Compound, Symmetry, Case, Method, Volume [Å³/atom], experiment
Rh5B4, P63/mmc, at 20 GPa, r²SCAN, 10.1, Rh5B4 (P63/mmc) at ambient pressure: volume 10.72 Å³/atom (diffraction)
YB3O6, Ibam, -1.2% biaxial strain in the (100) plane, r²SCAN+SOC, 9.6, -
Sn2SeTe, R-3m, at 3 GPa, r²SCAN, 28.0, -
Cu3Au-type Pt3Mn, -, spins ferromagnetic, r²SCAN, 15.0, Pt3Mn (Pm-3m): volume 14.83 Å³/atom (diffraction)